First-principles data

TaRuPt4 (F-43m, cubic) | r2SCAN meta-GGA | maximum site-projected spin moment 1.762 μB | Hill-averaged Poisson ratio 0.309 | longitudinal acoustic velocity (polycrystalline average) 4.703 km s⁻¹ | aggregate shear-wave velocity V_S 2.471 km s⁻¹ | Debye temperature Θ_D from the average sound velocity 325.6 K
CuMnO2 (P-1, triclinic), (001) in-plane biaxial strain of -1% | SCAN | maximum site-projected spin moment 3.650 μB [expt.: unstrained CuMnO2 (triclinic, magnetically ordered, P-1): ordered moment = 3.05 μB (powder, for Mn, earlier neutron diffraction)]
MnReIr8 (P4/m, tetragonal), uud spin arrangement | DFT (PBEsol) | maximum site-projected spin moment 2.417 μB | DOS near E_F (about ±0.4 eV) 0.888 states/eV per atom | spin polarization ratio near the Fermi energy 0.63 %
MoMnBr5 (C2/c, monoclinic) | DFT (PBEsol) | maximum site-projected spin moment 4.092 μB
LiMnAu2 (Fm-3m, cubic), magnetic configuration: parallel | PBEsol+SOC | maximum site-projected spin moment 3.864 μB | maximum absolute local orbital moment 0.031 μB
Cs2FeF5 (P4/mmm, tetragonal), lattice parameters set to Rb2FeF5 values | r2SCAN meta-GGA | maximum site-projected spin moment 4.208 μB
Zn4MnSe4Te (I-4, tetragonal) | PBEsol+SOC | maximum site-projected spin moment 4.258 μB | maximum absolute local orbital moment 0.012 μB
MnCo2Al (P4/mmm, tetragonal) | PBEsol+SOC | maximum site-projected spin moment 2.816 μB | maximum absolute local orbital moment 0.021 μB
CoRhF6 (R-3) | HSE06 hybrid DFT | maximum site-projected spin moment 2.814 μB
RbCuMnTe2 (I-4m2, tetragonal), under uniaxial strain of -2.4% in the [001] direction | r2SCAN meta-GGA | maximum site-projected spin moment 4.312 μB | energy difference ΔE with respect to the unstrained lattice 1.794 meV per atom | uniaxial stress (tension positive) -0.782 GPa
Cr2Br7Cl (Cm, monoclinic) | r²SCAN+rVV10 | maximum site-projected spin moment 2.827 μB
MnGe3Te4 (R-3m) | N12 | maximum site-projected spin moment 3.847 μB
MnSbS2Br (C2/m) | DFT-LDA | maximum site-projected spin moment 4.648 μB
Eu2Zn7Al (P-4m2, tetragonal) | r2SCAN meta-GGA | maximum site-projected spin moment 6.445 μB
PtMn (P4/mmm), +2% biaxial strain in the (100) plane | HSE06 hybrid DFT | maximum site-projected spin moment 4.310 μB [expt.: unstrained PtMn (P4/mmm): ordered moment = 4.3 μB (for Mn, neutron diffraction)]
RbCrTeO6 (P312, trigonal), P = 15 GPa | DFT-LDA | maximum site-projected spin moment 0.868 μB